{"formula": "211 MAX phase Ti₂AlC", "case": "-1.5% biaxial strain in the (0001) plane", "xc": "DFT-PBE", "V/N [Å³/atom]": 13.7}
{"formula": "B2 CoAl", "sg": "Pm-3m", "xc": "MS2", "V/N [Å³/atom]": 11.3}
{"formula": "N1 W1 Zr1", "sg": "P3m1", "xc": "DFT-r2SCAN", "V/N [Å³/atom]": 13.9}
{"formula": "As1 H6 Li1", "sg": "R-3", "xc": "DFT-r2SCAN", "V/N [Å³/atom]": 8.6}
{"formula": "B2 IrAl", "sg": "Pm-3m", "xc": "DFT-PBEsol", "V/N [Å³/atom]": 13.4}
{"formula": "Al2Cu", "sg": "P-3m1", "measured": "Al2Cu (I4/mcm): volume 14.96 Å³/atom (diffraction)", "xc": "SevenNet-l3i5 (machine-learned potential)", "V/N [Å³/atom]": 14.6}
{"formula": "Mg1 O2 Zn1", "sg": "P-4m2", "case": "+1.6% biaxial strain in the (100) plane", "xc": "DFT-PBE", "V/N [Å³/atom]": 12.5}
{"formula": "zinc-blende InP", "sg": "F-43m", "case": "-0.5% uniaxial strain along [111]", "measured": "unstrained InP (F-43m): volume 25.03 Å³/atom (diffraction)", "xc": "Vashishta (force field)", "V/N [Å³/atom]": 25.2}
{"formula": "hexagonal CdTe", "measured": "CdTe (F-43m): volume 34.01 Å³/atom (diffraction)", "xc": "rev-vdW-DF2", "V/N [Å³/atom]": 36.2}
{"formula": "Cl1 Cs1", "sg": "F-43m", "measured": "Cl1 Cs1 (Pm-3m): volume 34.84 Å³/atom (diffraction)", "xc": "PET-OMAD-S (machine-learned potential)", "V/N [Å³/atom]": 56.8}
{"formula": "wurtzite GaN", "case": "-0.75% biaxial strain in the (0001) plane", "measured": "unstrained GaN (P63mc): volume 11.52 Å³/atom (diffraction)", "xc": "DFT-PBE", "V/N [Å³/atom]": 12.0}
{"formula": "MgGeO₃ ilmenite", "case": "at 12 GPa", "measured": "MgGeO3 (R-3) at ambient pressure: volume 9.67 Å³/atom (diffraction)", "xc": "rigid-ion Morse (force field)", "V/N [Å³/atom]": 9.4}
{"formula": "Nb1 W1", "sg": "Pm-3m", "xc": "DFT-PBEsol", "V/N [Å³/atom]": 16.5}
{"formula": "Ga2 P1 Sb1", "sg": "P3m1", "xc": "DFT-PBE", "V/N [Å³/atom]": 25.3}
{"formula": "BAs", "sg": "Fmm2", "measured": "BAs (F-43m): volume 13.63 Å³/atom (diffraction)", "xc": "rev-vdW-DF2", "V/N [Å³/atom]": 19.1}
{"formula": "Al2 P1 Sb1", "sg": "P3m1", "case": "at 1 GPa", "xc": "PET-MAD-S 1.6 (machine-learned potential)", "V/N [Å³/atom]": 24.4}
{"formula": "O4 Si1 Ti1", "sg": "F-43m", "xc": "MACE-MPA-0 (machine-learned potential)", "remark": "doubtful: the cell's symmetry or starting geometry may have kept it from a lower structure", "V/N [Å³/atom]": 20.9}
{"formula": "rocksalt SnSe", "measured": "volume 27.27 Å³/atom (diffraction)", "xc": "DFT-PBE", "V/N [Å³/atom]": 27.7}
{"formula": "beta-cristobalite SiO₂", "sg": "I-42d", "measured": "SiO2 (P3221): volume 12.56 Å³/atom (diffraction)", "xc": "BKS (force field)", "remark": "doubtful", "V/N [Å³/atom]": 16.9}
{"formula": "rhombohedral Sb", "sg": "R-3m", "measured": "volume 30.20 Å³/atom (diffraction)", "xc": "PET-OMAD-S (machine-learned potential)", "V/N [Å³/atom]": 29.8}
{"formula": "Nb3In", "sg": "Pm-3n", "measured": "volume 18.64 Å³/atom (diffraction)", "xc": "MS2", "V/N [Å³/atom]": 18.4}
{"formula": "Ga1 N2 Y1", "sg": "P-4m2", "xc": "PET-MAD-S 1.6 (machine-learned potential)", "V/N [Å³/atom]": 14.6}
{"formula": "Cd1 O1", "sg": "Fm-3m", "measured": "volume 12.94 Å³/atom (diffraction)", "xc": "PET-OMAD-S (machine-learned potential)", "V/N [Å³/atom]": 13.0}
{"formula": "α-Sn", "case": "at 1.5 GPa", "measured": "Sn (Fd-3m) at ambient pressure: volume 34.19 Å³/atom (diffraction)", "xc": "DFT-r2SCAN", "V/N [Å³/atom]": 34.3}
{"formula": "rocksalt NaH", "case": "at 6 GPa", "measured": "NaH (Fm-3m) at ambient pressure: volume 14.53 Å³/atom (diffraction)", "xc": "DFT-r2SCAN", "V/N [Å³/atom]": 11.6}
{"formula": "tetragonal PbTiO₃", "sg": "P4mm", "case": "-2% biaxial strain in the (001) plane", "measured": "unstrained PbTiO3 (P4mm): volume 12.63 Å³/atom (diffraction)", "xc": "LAK", "V/N [Å³/atom]": 13.9}
{"formula": "Ge2 Mo1 Zr1", "sg": "R-3m", "xc": "DFT-PBEsol", "V/N [Å³/atom]": 17.9}
{"formula": "zincblende GaAs", "case": "+1.2% biaxial strain in the (001) plane", "measured": "unstrained GaAs (F-43m): volume 22.59 Å³/atom (diffraction)", "xc": "DFT-PBEsol", "V/N [Å³/atom]": 23.0}
{"formula": "V", "sg": "Im-3m", "measured": "volume 13.83 Å³/atom (diffraction)", "xc": "LAK", "V/N [Å³/atom]": 14.0}
{"formula": "GaAl2PSb2", "sg": "P3m1", "xc": "DFT-PBEsol", "V/N [Å³/atom]": 25.9}
{"formula": "Rb", "sg": "Im-3m", "measured": "volume 87.10 Å³/atom (5 K, diffraction)", "xc": "DFT-PBEsol", "V/N [Å³/atom]": 86.2}
{"formula": "K2Te", "sg": "Fm-3m", "case": "-2% biaxial strain in the (001) plane", "measured": "unstrained K2Te (Fm-3m): volume 46.50 Å³/atom (diffraction)", "xc": "DFT-PBEsol", "V/N [Å³/atom]": 42.9}